Computed values

LiGeN2 in Pna21; HSE; calculated least direct gap 0.90 eV; density 3.81 g/cm³
LuScCl3 in C2/m; HSEsol; calculated least direct gap 1.23 eV; density 4.71 g/cm³
Ba4FeO5 in Pmmm; HSE; calculated least direct gap 1.89 eV; density 5.99 g/cm³
hexagonal yttrium hydroxide; HSE; calculated least direct gap 5.59 eV
CsAuSe in Cmcm; HSEsol; calculated least direct gap 2.74 eV; density 6.37 g/cm³; energy above competing phases -24 meV/atom
EuYIF4 in P4/nmm; r²SCAN; calculated least direct gap 1.40 eV
CaLuAlO4 in I4mm; HSE; calculated least direct gap 6.15 eV
SrCu3O4 in P4/mmm; HSE; calculated least direct gap 3.05 eV
Cs(PF6)Ar2 in Fm-3m; r2SCAN0; calculated least direct gap 11.15 eV; density 2.95 g/cm³; energy above competing phases 20 meV/atom
TlAgF2 in Fm-3m; HSE; calculated least direct gap 3.75 eV; density 8.83 g/cm³; energy above competing phases 148 meV/atom
LiCuB2Se4 in I-4; HSE; calculated least direct gap 2.61 eV; density 4.92 g/cm³
KLi2Bi in P63/mmc; HSE; calculated least direct gap 0.61 eV
RbCu2Cl3 in Cmcm; HSE; calculated least direct gap 3.55 eV; density 3.35 g/cm³; energy above competing phases -8 meV/atom
NaPO2F2 in Pnma; PBE0; calculated least direct gap 7.94 eV; density 2.27 g/cm³; energy above competing phases 10 meV/atom
vacancy-ordered double perovskite cesium zirconium bromide; r2SCAN+rVV10; calculated least direct gap 3.12 eV [expt.: Cs2ZrBr6 (Fm-3m): optical gap 3.76 eV (nanostructure, UV-visible absorption onset)]
GaMoO3 in R-3; HSE; calculated least direct gap 3.40 eV; density 6.75 g/cm³